| crystal | symmetry | case | theory | remark | result | experimental value |
|---|---|---|---|---|---|---|
| Al3AsP2 | P3m1 | under biaxial strain of -0.8% in the (0001) plane | GGA-PBEsol | - | ε(0) 10.8 | - |
| CdHgSTe | P4/mmm | under 1.5 GPa | GGA-PBE | - | atomic volume 24.6 Å3/atom | - |
| intermetallic AuIn4 | Ccce | under biaxial strain of +1% in the (010) plane | LDA | - | near-Fermi-level density of states (DOS, window half-width ≈ 0.2 eV) 0.394 states/eV per atom | - |
| molybdenum tungsten oxide MoWO5 | I4mm | lattice parameters set to SnWO5 values | LDA | - | near-Fermi-level density of states (DOS, window half-width ≈ 0.2 eV) 0.447 states/eV per atom | - |
| Co2OS | P-4m2 | ferromagnetically ordered | PBE+D2 | - | near-Fermi-level density of states (DOS, window half-width ≈ 0.4 eV) 1.059 states/eV per atom; spin polarization near EF -64.42 %; largest atomic spin magnetic moment 0.843 μ_B | - |
| Al2BInN4 | P3m1 | - | GW (G₀W₀@PBEsol) | - | calculated electronic band gap 2.15 eV | - |
| cobalt telluride CoTe | P63/mmc | - | GGA-PBEsol | - | atomic volume 16.7 Å3/atom | - |
| S2SeZn3 | Cm | - | GGA-PBEsol | - | reciprocal of the direction-averaged inverse hole effective mass 0.368 mₑ | - |
| Nb3Ge | Pm-3m | - | GGA-PBE | - | near-Fermi-level density of states (DOS, window half-width ≈ 0.2 eV) 0.928 states/eV per atom | - |
| intermetallic Ti2WMoAl12 | P4/mmm | - | GGA-PBE | doubtful: it includes the strain energy of another functional's geometry | enthalpy of formation -0.32 eV/atom | - |
| AlAs2Ga2P | Imm2 | - | rSCAN | doubtful: it includes the strain energy of another functional's geometry | enthalpy of formation -0.54 eV/atom | - |
| LuTaO4 | P21 | - | SevenNet-0+D3(BJ) (machine-learned potential) | - | Voigt–Reuss–Hill shear modulus 86.13 GPa; VRH Young's modulus 222.4 GPa; ν (Hill average) 0.291; vL (polycrystal) 5.387 km/s; speed of sound (shear waves, polycrystal) 2.924 km/s; Debye temperature (elastic) 429.9 K | - |
| lithium hafnium oxide Li6Hf2O7 | C2/c | under biaxial strain of -1.5% in the (001) plane | GGA-PBE | - | lattice constant a 10.27 angstrom; length of lattice vector b 5.890 angstrom; c 10.26 angstrom; ρ 5.554 g/cm3; avg. NN distance rNN 1.989 angstrom; shortest Li nearest-neighbour distance 1.935 angstrom | Li6Hf2O7 (C2/c): a = 10.416, b = 5.968, c = 10.159 Å (powder X-ray diffraction, on the paper's own axes) |
| CdS4Se2Zn5 | P3m1 | - | PBEsol+D3(BJ) | - | reciprocal of the direction-averaged inverse hole effective mass 0.314 mₑ | - |
| orthorhombic NaO3Ta | Pnma | under 6 GPa | GGA-PBEsol | without LO-TO splitting | highest optical phonon frequency at Γ 960 cm⁻¹ | - |
| MoSSe3Te2W2 | - | free-standing 2D crystal, -0.75% in-plane biaxial strain | GGA-PBE | - | avg. NN distance rNN 2.539 angstrom; thickness d from the bottommost to the topmost atom 3.914 angstrom; shortest Se nearest-neighbour distance 2.534 angstrom; largest Se–ligand distance in the first coordination shell 2.555 angstrom | - |